First-principles data

monoclinic InSiTe₂S [C2, No. 5], at 0.5 GPa / HSE06+D3(BJ) (remark: without LO-TO splitting) / highest zone-center phonon: 552 cm-1
monoclinic BaSrLa₂Se₆ [Cm, No. 8] / PBEsol (remark: without LO-TO splitting) / highest zone-center phonon: 201 cm-1
thortveitite-type scandium pyrogermanate [C2/m, No. 12], +1.5% biaxial strain in the (100) plane / r2SCAN (remark: without LO-TO splitting) / highest zone-center phonon: 1023 cm-1
tetragonal BaMgO₂ [P4/nmm, No. 129], at 4 GPa / PBEsol (remark: without LO-TO splitting) / highest zone-center phonon: 581 cm-1
tetragonal FeCu₂Al₄ [I4/mmm, No. 139] / r2SCAN (remark: without LO-TO splitting) / highest zone-center phonon: 388 cm-1
tetragonal SrMgAgSn₂ [I4̄m2, No. 119], +3% uniaxial strain along [001], other dimensions held / r2SCAN (remark: without LO-TO splitting) / highest zone-center phonon: 223 cm-1
monoclinic Al₂TeS₄ [C2/m, No. 12] / PET-MAD-S 1.6+D3(BJ) (machine-learned potential) (remark: without LO-TO splitting) / highest zone-center phonon: 541 cm-1
tetragonal BaCaIn₂Al₂Te₈ [P422, No. 89], -2% biaxial strain in the (001) plane / r2SCAN (remark: without LO-TO splitting) / highest zone-center phonon: 325 cm-1
orthorhombic GeNb₃C₃Sn [Pmm2, No. 25], +1% biaxial strain in the (001) plane / rVV10 (remark: without LO-TO splitting) / highest zone-center phonon: 617 cm-1
CaRhCoP2 [I-4m2], +3% shear strain between [110] and [001] / PBEsol (remark: without LO-TO splitting) / highest zone-center phonon: 379 cm-1
trigonal In₂AlP₂As [P3̄m1, No. 164] / PBEsol (remark: without LO-TO splitting) / highest zone-center phonon: 271 cm-1
monoclinic arsenic telluride, +2% biaxial strain in the (001) plane / r²SCAN+D3(BJ) (remark: without LO-TO splitting) / highest zone-center phonon: 202 cm-1 [lab value: unstrained As2Te3 (alpha, monoclinic, C2/m): highest zone-centre phonon 200 cm⁻¹ (powder, 300 K, Raman spectroscopy)]
tetragonal V₃S₂ [I4/mmm, No. 139] / r²SCAN+D3(BJ) (remark: without LO-TO splitting) / highest zone-center phonon: 416 cm-1
NaLiIn2Se4 [I-4] / PBEsol (remark: without LO-TO splitting) / highest zone-center phonon: 291 cm-1
orthorhombic Pb₃SnS₂Se₂ [Cmmm, No. 65] / rev-vdW-DF2 (remark: without LO-TO splitting) / highest zone-center phonon: 205 cm-1
Y2NiZnC [P4/mmm] / PBEsol (remark: without LO-TO splitting) / highest zone-center phonon: 785 cm-1
ε1-Cu3Ge [Pmmn], +1% biaxial strain in the (010) plane / r2SCAN (remark: without LO-TO splitting) / highest zone-center phonon: 232 cm-1
orthorhombic Ta₃W₅ [Pmm2, No. 25] / PET-OMAD-S (machine-learned potential) (remark: without LO-TO splitting) / highest zone-center phonon: 254 cm-1
Ti2Sn [P63/mmc] / PET-MAD-S 1.6 (machine-learned potential) (remark: without LO-TO splitting) / highest zone-center phonon: 284 cm-1
tetragonal TiNi₂Si₂ [I4/mmm, No. 139] / HSEsol (remark: without LO-TO splitting) / highest zone-center phonon: 571 cm-1
trigonal In₂Al₄P₃As₃ [P3m1, No. 156], +2% biaxial strain in the (0001) plane, other dimensions held / PET-OMAD-S (machine-learned potential) (remark: without LO-TO splitting) / highest zone-center phonon: 432 cm-1
orthorhombic V₅Au [Cmmm, No. 65] / SevenNet-0 (machine-learned potential) (remark: without LO-TO splitting) / highest zone-center phonon: 257 cm-1
orthorhombic Ta₂ZnAl [Amm2, No. 38], +2% biaxial strain in the (001) plane / r2SCAN (remark: without LO-TO splitting) / highest zone-center phonon: 369 cm-1
hexagonal YTeH [P6₃/mmc, No. 194] / PET-OMat-S (machine-learned potential) (remark: without LO-TO splitting) / highest zone-center phonon: 898 cm-1